* alpha-elemental tin [Fd-3m]: DFT (r2SCAN) (remark: doubtful) electronic DOS in a window of about ±0.2 eV centered on the Fermi energy 0.044 states/eV per atom
* gallium monoarsenide, film, in (110) orientation,, approximately 10 Å thick, with Sb on the outermost As sites: DFT (PBEsol) ionization potential (IP) 4.5 eV
* copper indium ditelluride [P-4m2], 2D sheet, 1 monolayer: r2SCAN+D3(BJ) ionization potential (IP) 4.8 eV
* NbSiC2 [P63mc], Ta substituting for Nb (site 2 of 2), 25% Ta: DFT (PBEsol) electronic DOS in a window of about ±0.4 eV centered on the Fermi energy 0.390 states/eV per atom
* intermetallic Cr2Tl(100) slab [I4/mmm], 6.1-Å-thick slab: DFT (r2SCAN) (remark: doubtful) electronic DOS in a window of about ±0.2 eV centered on the Fermi energy 0.689 states/eV per atom
* Mg3Al2O6 (magnesium aluminum oxide) [R3m], Ga_Mg (site 2 of 3), substitution level 1/12: MACE-MPA-0 (machine-learned potential) ΔE_sub 2.7 eV
* Fe2CoPd [P4/mmm]: EAM (force field) atomic volume 12 A^3/atom
* ordered Mg0.5Zn0.5Te [R3m]: HSEsol calculated minimum direct energy gap 2.167 eV
* BaZn2P2 [I4/mmm]: DFT (r2SCAN) (remark: doubtful: the gap is so narrow that the bands may be crossed or inverted) calculated minimum direct energy gap 0.625 eV
* Pb3SnO4 (lead tin oxide) [Pm], 2D sheet, 1 monolayer: PBE+D3(BJ) calculated bandgap energy 2.3 eV
* Sr2Cl3I [P-6m2]: DFT (r2SCAN) atomic volume 43 A^3/atom
* half-Heusler NiZnSb, Ag_Ni, substitution level 1/8: MACE-MPA-0 (machine-learned potential) ΔE_sub 1.0 eV
* ScAlBr6 (scandium aluminum bromide) [R-3]: PW91 conduction-band effective mass 1.36 m_0
* chalcopyrite copper indium selenide(110) slab [I-42d], 4.2-Å-thick slab: PBE+D3 ionization potential (IP) 5.2 eV; vs experimental value: CuInSe2 (I-42d): ionisation energy = 5.65 eV (single crystal, (011) face, photoelectron spectroscopy)
* In5BN4P2 [P3m1], Si_In (site 1 of 5), substitution level 1/15: DFT (PBEsol) ΔE_sub -0.9 eV
* TaPt3SSe7 [P3m1]: r2SCAN+rVV10 electronic DOS in a window of about ±0.4 eV centered on the Fermi energy 0.288 states/eV per atom